Calculated properties

When Hf3ZrCN3 (P4/mmm, No. 123) is calculated with GGA-PBEsol (remark: without LO-TO splitting), the highest Γ-point phonon frequency is 593 cm-1.
We ran HSE on the potassium aluminum hydride K2AlH5 (P4/mmm, No. 123) and found that its formation enthalpy is -0.27 eV per atom.
When the Ti-Fe compound TiFe5 (Cmmm, No. 65) is calculated with r²SCAN (remark: doubtful), the calculated bandgap is 0.00 eV.
When MgGeN2 (R-3m, No. 166) ((10-10) biaxial strain, ε∥ = +3%, ε⊥ = 0) is calculated with r²SCAN, the mean distance to the closest neighbouring atom is 2.085 angstrom, the shortest bond length from Ge to its first coordination sphere is 2.034 angstrom and the first-shell Ge bond distance (max.) is 2.084 angstrom.
We ran r2SCAN+SOC on the Ru-Pb compound RuPb2 (I4/mcm, No. 140) (under 6 GPa) and found that its average volume per atom is 20.6 Å³ per atom.
We ran r2SCAN+D3(BJ) on orthorhombic CuGeO3 (remark: not the ground state) and found that its average volume per atom is 11.7 Å³ per atom. Experimentally, CuGeO3 (Pmma) has a volume of 11.95 Å³/atom (diffraction).
We ran HSE on the W-Ti compound W3Ti (Fm-3m, No. 225) (using the W3Mo cell parameters) (remark: doubtful) and found that its average DOS within approximately ±0.2 eV of the Fermi level is 0.685 states/eV per atom.
We ran r²SCAN on Mg6ZnCd3 (Cm) and found that its calculated bandgap is 0.00 eV.
When Li2GeS3 (Imm2, No. 44) is calculated with r²SCAN, the minimum optical phonon frequency ω_min at the Γ point (imaginary modes negative) is 92.67 cm-1.
When the Ta-W-Ti compound TaW2Ti2 (I4/mmm, No. 139) is calculated with r2SCAN+SOC, the average DOS within approximately ±0.2 eV of the Fermi level is 1.269 states/eV per atom.
When IrSiSe (P21/c, No. 14) is calculated with r²SCAN, the mass density is 9.547 g/cm3, the mean distance to the closest neighbouring atom is 2.365 angstrom, the a is 6.073 angstrom, the length of lattice vector b is 6.058 angstrom, the c lattice constant is 6.114 angstrom and the conventional unit-cell parameter β is 112.2 °.
When ordered ZnSe0.5S0.25Te0.25 (Cm, No. 8) is calculated with GGA-PBEsol (remark: doubtful), the one-third of the trace of the high-frequency dielectric tensor is 7.496 and the static refractive index n(0) averaged over directions is 2.738.